First-principles data

Formula & Space group & System & expt. & Functional & Remark & Result \\
\hline
YAuSi & P6$_{3}$mc & - & volume 20.03 Å³/atom (diffraction) & GGA-PBEsol & - & volume 19.9 Å³ per atom \\
In$_{2}$Al$_{2}$N$_{3}$As & Pmm2 & - & - & optB88-vdW & - & formation energy -0.60 eV per atom \\
Cu$_{2}$PbGeCl$_{6}$ & R$\bar{3}$ & - & - & r²SCAN & - & volume 25.6 Å³ per atom \\
La$_{2}$PdCuGe$_{2}$ & P$\bar{6}$m2 & at 6 GPa & - & rev-vdW-DF2 & - & computed band gap 0.00 eV \\
CsLiNiF6 & P312 & - & - & GGA-PBEsol & - & electron effective mass 4.55 electron masses \\
Bi$_{12}$SnO$_{20}$ & I23 & - & - & HSE & - & formation energy -1.15 eV per atom \\
VNi5 & P-1 & - & - & MACE-MPA-0 (machine-learned potential) & - & volume 11.2 Å³ per atom \\
TiCr$_{2}$CN$_{2}$ & P3m1 & - & - & HSE & - & computed band gap 0.00 eV \\
Al$_{4}$PAs$_{3}$ & Pmm2 & on the lattice of Ga4PAs3 & - & HSE & - & computed smallest direct gap 2.103 eV \\
CdZn$_{2}$Ga & P4/mmm & - & - & HSE & - & volume 18.3 Å³ per atom \\
white tin (tin) & - & -3.6% uniaxial strain along [100] & - & TPSS & doubtful & energy relative to the unstrained cell -1.284 meV/atom \\
Ca$_{3}$GeO$_{5}$ & P$\bar{4}$3m & - & - & SevenNet-l3i5 (machine-learned potential) & - & formation energy -2.56 eV per atom \\